DFT results

Formula	Space group	System	Functional	Remark	Result	measured
Ba₂NF	P3̄m1, trigonal	+3% equibiaxial strain in (0001)	HSE06@PBE	-	calculated Eg 2.3 eV	-
La₂FeScO₆	P4/mmm, tetragonal	under 10 GPa	AM05	-	calculated Eg 0.0 eV	-
ZrHf₃S₈	-	2D sheet	DFT (PBE)	-	EA 5.2 eV	-
TaGeSi	I4mm, tetragonal	-	DFT (PBE)	doubtful: it includes the strain energy of another functional's geometry	ΔEf -0.3 eV per atom	-
Pb2ZrTiO6	Pmm2	-	DFT (PBE)	-	atomic volume 14 Å3/atom	-
Zr₂TiC₃	Immm, orthorhombic	-	DFT (PBE)	-	electronic DOS in a window of about ±0.2 eV centered on the Fermi energy 0.153 states/eV per atom	-
cubic BaZrO3	Pm-3m	+1% uniaxial strain along [111], other dimensions held	DFT (r2SCAN)	-	calculated Eg 3.7 eV	unstrained BaZrO3 (perovskite, Pm-3m): band gap = 5.0 eV (powder, optical spectroscopy)
Sc3AlO6	Pm	-	DFT (PBE)	doubtful	harmonic mean of the directional hole effective masses 1.171 m_e	-
Ti₂GaAl	Cmmm, orthorhombic	-	DFT (r2SCAN)	-	electronic DOS in a window of about ±0.2 eV centered on the Fermi energy 0.719 states/eV per atom; Fermi-surface average of vF 3.688 10⁵ m/s	-
Rb3MgCo2F9	P4/mmm	-	PBE+U	-	ΔEf -2.9 eV per atom	-
La2Au4CdGe	R-3m	+2.4% biaxial strain in the (10-10) plane, other dimensions held	DFT (PBEsol)	-	average nearest-neighbour interatomic distance 2.926 angstrom; shortest Au–X distance (X in the first shell) 2.862 angstrom; longest Au bond length in the first coordination shell 3.679 angstrom	-
Sn2GeSi	P-4m2	+0.5% uniaxial strain along [110]	DFT (r2SCAN)	-	mean transverse strain ε_trans -0.145 %	-
HfZrSn₂Te₈	-	2D sheet, biaxial in-plane strain ε = -1.5%	PET-OMat-S (machine-learned potential)	-	energy relative to the unstrained structure 3.166 meV atom⁻¹; average in-plane stress (tensile positive) -0.711 N/m	-
BaSrZr₂O₆	I4̄2m, tetragonal	-	rigid-ion Morse (force field)	-	arithmetic mean of the Voigt and Reuss shear moduli 97.78 GPa; polycrystalline Young's modulus (Hill) 243.2 GPa; elastic constant C11 252.7 GPa; elastic constant C12 99.58 GPa; elastic constant C13 87.89 GPa; elastic constant C33 387.4 GPa	-
Li₆O₂ClBr	P4/mmm, tetragonal	+1% equibiaxial strain in (001)	DFT (PBEsol)	-	electron effective mass m* 0.42 m_e	-
SnGe2S3	Immm	-	DFT (PBEsol)	-	ΔEf -0.3 eV per atom	-
YHfN2	P4/mmm	-	SCAN	-	electronic DOS in a window of about ±0.2 eV centered on the Fermi energy 0.196 states/eV per atom; Fermi-surface average of vF 9.697 10⁵ m/s	-
Al₅AsSb₄	R3m, rhombohedral	-	DFT (PBEsol)	-	ΔEf -0.2 eV per atom	-
ZrTa₂Mo	P2/m, monoclinic	under 10 GPa	DFT (PBE)	-	a 2.895 angstrom; lattice parameter b 4.595 angstrom; length of lattice vector c 5.414 angstrom; density 12.94 g/cm3; average nearest-neighbour interatomic distance 2.765 angstrom; average of the 14 shortest interatomic distances from the Ta site 3.031 angstrom	-
rock-salt InAs	Fm-3m	+1.6% biaxial strain in the (111) plane, other dimensions held	DFT-LDA	-	calculated Eg 0.0 eV	unstrained InAs (phase not stated): band gap = 0.36 eV (300 K, thermal band gap)
CuAu-ordered Ga₂AsP	-	-	DFT (r2SCAN)	-	atomic volume 21 Å3/atom	-
Ga4PAs2Sb	R3m	-	DFT (PBEsol)	-	ΔEf -0.2 eV per atom	-
anhydrite II (CaSO₄)	-	(010) plane strained biaxially by -4.5%, remaining dimensions unchanged	DFT (PBEsol)	-	calculated Eg 6.5 eV	-
V₃NbC₃Si	Immm, orthorhombic	-	DFT (PBEsol)	-	electronic DOS in a window of about ±0.2 eV centered on the Fermi energy 0.692 states/eV per atom	-